{"formula": "zinc blende ZnSe", "case": "+3% biaxial strain in the (110) plane", "measured": "unstrained ZnSe (F-43m): longitudinal speed of sound 4.58 km/s, transverse speed of sound 2.46 km/s, Debye temperature 276 K (calorimetric, T→0 limit from published cryogenic heat capacities)", "xc": "PBEsol", "longitudinal acoustic velocity (polycrystalline average) [km/s]": 4.223, "vt (polycrystal) [km/s]": 2.339, "elastic-constant Debye temperature TD [K]": 272.1}